Computed values

1. KMnCl3 (Pnma): r2SCAN magnetic moment 0.0 μB per atom
2. 2H-SnS₂: r2SCAN density 4.15 g/cm³, energy above competing phases -80 meV/atom, cohesive energy 3.52 eV/atom; vs expt.: density = 4.5 g/cm³ (hexagonal), cohesive energy = 3.49 eV per atom (heats of formation)
3. BiLiS₂ (P3m1): PBE volume 24 Å³ per atom
4. Be₂SrF₆ (P2): r2SCAN0 volume 12 Å³ per atom
5. Mn₄ZrTh (Cmc2₁): r2SCAN density 8.10 g/cm³, energy above competing phases 47 meV/atom, cohesive energy 4.14 eV/atom, states at Fermi level 0.74 per eV per atom
6. CdSiP₂ chalcopyrite, start: r²SCAN: G0W0 from r2SCAN least direct gap by G0W0 from r2SCAN 2.17 eV, excess of the least direct gap over the band gap by G0W0 from r2SCAN 0.00 eV; vs expt.: smallest direct gap = 2.75 eV (chalcopyrite, 300 K, A, B, C transitions unresolved, electroreflectance)
7. RuMn₃Zn₂O₈ (P1̄): r2SCAN (remark: the magnetic order is undecided) magnetic moment 0.2 μB per atom
8. InRbBr₄ (I4₁/a): r2SCAN+rVV10 formation energy -1.3 eV per atom
9. Sc₂S₃O₁₁ (P1̄): G0W0 with the Bethe-Salpeter equation (from r2SCAN) calculated optical gap by G0W0 and the Bethe-Salpeter equation 5.71 eV, energy of the lowest direct exciton by G0W0 and the Bethe-Salpeter equation 5.74 eV, calculated binding energy of the exciton that the optical gap counts 1.70 eV
10. Ca4PbO5 (R-3m), no spin: r2SCAN+rVV10 formation energy -2.8 eV per atom
11. AuLaO₃ (Pbcm): HSE06 calculated band gap 3.5 eV
12. CdCs₃Br₅ (I4/mcm): PBE formation energy -1.5 eV per atom
13. PdBr2 (C2/m): optB86b-vdW volume 27 Å³ per atom; vs expt.: PdBr2 (C2/c): volume = 27.39 Å³/atom (diffraction)
14. Bi₂YO₄Cl (P4/mmm), temperature: 300: r2SCAN+rVV10 lattice thermal conductivity in its best direction at 300 K by the Boltzmann equation in r2SCAN 12.59 W/(m K), mean lattice thermal conductivity with one isotope of each element at 300 K by the Boltzmann equation in r2SCAN 9.06 W/(m K), share of the heat-carrying phonons' scattering that is by four-phonon collisions at 300 K by the Boltzmann equation in r2SCAN 7 %, free path beyond which half of the heat is carried at 300 K by the Boltzmann equation in r2SCAN 32.3 nm
15. Cr₂Al₃Fe₃O₁₂ (R3̄): r2SCAN+U volume 9 Å³ per atom
16. PbCdK₂ (Cmcm): r2SCAN volume 39 Å³ per atom; vs expt.: PbCdK2 (Ama2): volume = 38.04 Å³/atom (diffraction)
17. NiAgF₃ (R3̄): r2SCAN+U calculated least direct gap 2.02 eV
18. CsCl-type TiC: PBE magnetic moment 0.2 μB per atom
19. Ti5Se4 (I4/m): PBE magnetic moment 0.0 μB per atom
20. ZnHoCsSe₃ (Cmcm): HSE06 (remark: 4f levels left out) calculated band gap 3.0 eV
21. InMgTb (P6̄2m): PBE volume 26 Å³ per atom
22. Al₂InNaS₄ (P4/mcc), gap: HSE06, wavelength: 589, thickness: 500: r2SCAN with independent particles and HSE06's gap, at long wavelengths long-wave refractive index by independent particles 2.75, long-wave birefringence by independent particles 1.006
23. Th₅Li₂Sb₄O₆ (P4mm): r2SCAN magnetic moment 0.0 μB per atom
24. CsH (Ibam): r2SCAN density 2.71 g/cm³, energy above competing phases 48 meV/atom, cohesive energy 1.72 eV/atom; vs expt.: CsH (Fm-3m): cohesive energy = 1.79 eV per atom (298 K); CsH (cubic, Fm-3m): density = 3.41 g/cm³